According to DFT (r2SCAN), Al<sub>2</sub>Pd<sub>4</sub>Mg<sub>3</sub> (P-3m1) has a density of states within about 0.2 eV of the Fermi energy of 0.350 states/eV per atom. At the r2SCAN+rVV10 level, Cs2LiInF6 (P-3m1) shows a cell volume per atom of 18 Å3/atom. According to HSE12s+SOC, BaIr2Ni (R-3m) has a cell volume per atom of 23 Å3/atom. At the DFT (r2SCAN) level, InGaSbP (P4/nmm) shows a mass density of 6.119 g/cm3, a ⟨d<sub>NN</sub>⟩ of 2.690 Å, a unit cell dimension a of 5.609 Å, a unit-cell edge length c of 5.819 Å and a mean bond length between the P site and its 10 nearest neighbours of 3.183 Å. According to EAM (force field), ordered Ti<sub>2</sub>Mo<sub>0.5</sub>W<sub>0.5</sub>Al<sub>3</sub> (C2/m) has a G<sub>H</sub> of 17.54 GPa, an E<sub>VRH</sub> of 48.88 GPa, a frequency of the highest optical mode at Γ in the computed cell of 291.3 cm⁻¹, a Voigt-Reuss-Hill Poisson ratio ν<sub>VRH</sub> of 0.393, an aggregate compressional wave velocity V<sub>P</sub> of 4.455 km/s and a polycrystalline transverse sound velocity of 1.867 km/s. According to hybrid DFT (HSE06), CuHfGe (P-6m2) (on the lattice of HfCuSn) has a density of states within about 0.2 eV of the Fermi energy of 0.356 states/eV per atom. At the DFT (r2SCAN) level, Al<sub>3</sub>As<sub>2</sub>Sb (I-4m2) (+2.25% biaxial strain in the (110) plane, other dimensions held) shows a calculated band-gap energy of 1.4 eV. According to SCAN, PdPtSc<sub>2</sub> (P4/mmm) has a cell volume per atom of 17 Å3/atom. At the DFT (r2SCAN) level, Sr3Ca3GeO8 (C2/m) shows a min. Ca–1NN distance of 2.374 Å and a distance from Ca to its farthest first-shell neighbor of 2.484 Å. According to GAM, NaPN<sub>2</sub> (I-42d) (on the lattice of CuPN2) (remark: without LO-TO splitting) has an ω<sub>max</sub>(Γ) of 1186 cm⁻¹. At the GFN1-xTB (tight binding) level, SnGe<sub>2</sub>Si<sub>6</sub>C (Cm) (remark: doubtful: the gap is so narrow that the bands may be inverted) shows a hole effective mass (harmonic mean over directions) of 0.256 m_e. At the AM05 level, KBr<sub>2</sub> (C2/m) (+4.5% biaxial strain in the (100) plane, other dimensions held) shows a frequency of the lowest Γ-point optical mode (negative values denote imaginary frequencies) of 23.95 cm⁻¹. According to DFT (PBEsol), AuPdZr<sub>2</sub> (P4/mmm) (remark: without LO-TO splitting) has an ω<sub>max</sub>(Γ) of 208 cm⁻¹. Experiment gives RbAg3Te2 (C2/m) a volume of 28.47 Å³/atom (diffraction). According to WC, RbAg3Te2 (P-3m1) (remark: doubtful: it relaxed to a cell whose proportions differ from the given one's by over 8%) has a cell volume per atom of 33 Å3/atom. At the DFT (r2SCAN) level, W8NbMo (P-1) (-3% biaxial strain in the (001) plane) shows a unit cell dimension a of 5.114 Å, a b-axis length of 5.115 Å, a unit-cell edge length c of 6.452 Å, a mass density of 17.77 g/cm3, a ⟨d<sub>NN</sub>⟩ of 2.670 Å and a min. Nb–1NN distance of 2.681 Å. At the DFT (PBEsol) level, AlIn<sub>2</sub>Hf (I-4m2) shows a frequency of the lowest Γ-point optical mode (negative values denote imaginary frequencies) of 71.91 cm⁻¹.